Simulation summary

InLaSb (space group I4<sub>1</sub>md) by LDA+SOC -> N(E) within ~0.2 eV of E<sub>F</sub> 0.462 states/eV per atom
SrNaP (space group P-62m) by PBEsol -> wavenumber of the lowest-lying optical phonon at the Brillouin zone centre (negative if imaginary) 92.01 cm-1
LuLaO<sub>3</sub> (space group P3m1) by PBE (remark: doubtful) -> harmonic average of the effective mass of holes over crystal directions 2.168 mₑ
NiAs-type TiAs by PBEsol -> N(E) within ~0.2 eV of E<sub>F</sub> 0.824 states/eV per atom, average band velocity magnitude at E<sub>F</sub> 2.715 10⁵ m/s, melting temperature T<sub>m</sub> 1971 K
siderite (FeCO3) (space group R-3c), +1.6% biaxial strain in the (0001) plane, other dimensions held by PBEsol -> N(E) within ~0.2 eV of E<sub>F</sub> 0.939 states/eV per atom, near-E<sub>F</sub> spin polarization -100 %, maximum local spin moment 3.418 μ_B, E(ε) − E(0) 4.771 meV atom⁻¹, average in-plane stress (tensile positive) 5.172 GPa; vs lab value: unstrained FeCO3 (calcite type, R-3c): ordered moment = 5 μB (for Fe, neutron diffraction)
Zn<sub>2</sub>SeS (space group P3m1), uniaxial [11-20] strain of +1% by r2SCAN+D3(BJ)-ATM -> E(ε) − E(0) 0.564 meV atom⁻¹, stress along the uniaxial loading direction (positive for tension) 0.862 GPa
AlW<sub>6</sub>SiC<sub>4</sub> (space group P-6m2), uniaxial [1-100] strain of -2% by PBEsol -> cell length a 3.023 Å, c-axis lattice parameter 18.00 Å, mass density 13.88 g/cm³, mean nearest-neighbour distance 2.206 Å, min. W–1NN distance 2.080 Å, largest W–ligand distance in the first coordination shell 2.195 Å
SnTi<sub>2</sub>Pb<sub>3</sub>O<sub>9</sub> (space group Cm) by r²SCAN -> ΔH<sub>f</sub> -2.25 eV/atom
ZrCu<sub>2</sub>P<sub>2</sub> (space group P-3m1), +0.8% (0001) biaxial strain by MACE-MPA-0 (machine-learned potential) -> E(ε) − E(0) 1.513 meV atom⁻¹, average in-plane stress (tensile positive) 1.933 GPa
W<sub>2</sub>S<sub>3</sub>Te (space group Pmc2<sub>1</sub>) by PET-OMat-S+D3(BJ) (machine-learned potential) (remark: without LO-TO splitting) -> ω<sub>max</sub>(Γ) 415 cm-1
TiZrSr<sub>2</sub>O<sub>6</sub> (space group I4/m) by HSEsol -> computed band gap E<sub>g</sub> 4.21 eV
Ge<sub>2</sub>Si (space group Imm2), at p = 4 GPa by Tersoff (force field) -> wavenumber of the lowest-lying optical phonon at the Brillouin zone centre (negative if imaginary) 141.8 cm-1
MnGeO4 (space group Cmmm) by PBEsol (remark: not the ground state; doubtful: it includes the strain energy of another functional's geometry) -> ΔH<sub>f</sub> -1.76 eV/atom
SiSSe (space group P3m1), constrained to the GeSSe lattice by PBE+D3(BJ) -> m<sub>e</sub>* 0.35 mₑ
Ni<sub>6</sub>FeMn (space group P4/mmm) by PBE -> ΔH<sub>f</sub> -0.11 eV/atom
ilmenite-type AgSbO<sub>3</sub> by PBE -> volume per atom 14.4 A^3/atom; vs lab value: AgSbO3 (Fd-3m): volume = 13.44 Å³/atom (298 K, diffraction)
chalcopyrite ZnSnP2 (space group I-42d), +3% uniaxial strain along [001], other dimensions held by PBE0@PBE -> computed band gap E<sub>g</sub> 2.06 eV; vs lab value: unstrained ZnSnP2 (chalcopyrite, I-42d): band gap = 1.66 eV (at Γ)
PbGePAs (space group R3m) by LDA (remark: doubtful: the gap is so narrow that the bands may be inverted) -> harmonic average of the effective mass of holes over crystal directions 0.380 mₑ
Sr<sub>4</sub>As<sub>2</sub>O (space group I4/mmm) by SevenNet-l3i5 (machine-learned potential) -> ΔH<sub>f</sub> -1.62 eV/atom
gamma-P3N5 (space group Imm2) by PET-OMat-S (machine-learned potential) -> volume per atom 9.7 A^3/atom; vs lab value: volume = 9.25 Å³/atom (diffraction)
FeCoNi2 (space group F-43m) by WC -> N(E) within ~0.2 eV of E<sub>F</sub> 1.145 states/eV per atom, average band velocity magnitude at E<sub>F</sub> 2.171 10⁵ m/s, near-E<sub>F</sub> spin polarization -69.35 %, maximum local spin moment 2.709 μ_B
AlCuRuNi (space group F-43m) by MACE-MPA-0 (machine-learned potential) -> volume per atom 12.5 A^3/atom
Ni<sub>3</sub>LiNa<sub>2</sub>O<sub>6</sub> (space group P-1), -3% (010) biaxial strain by HSE06 -> total magnetic moment per atom 0.25 μB/atom
MoHfC<sub>2</sub> (space group P4/mmm) by PBE -> N(E) within ~0.2 eV of E<sub>F</sub> 0.414 states/eV per atom, average band velocity magnitude at E<sub>F</sub> 6.489 10⁵ m/s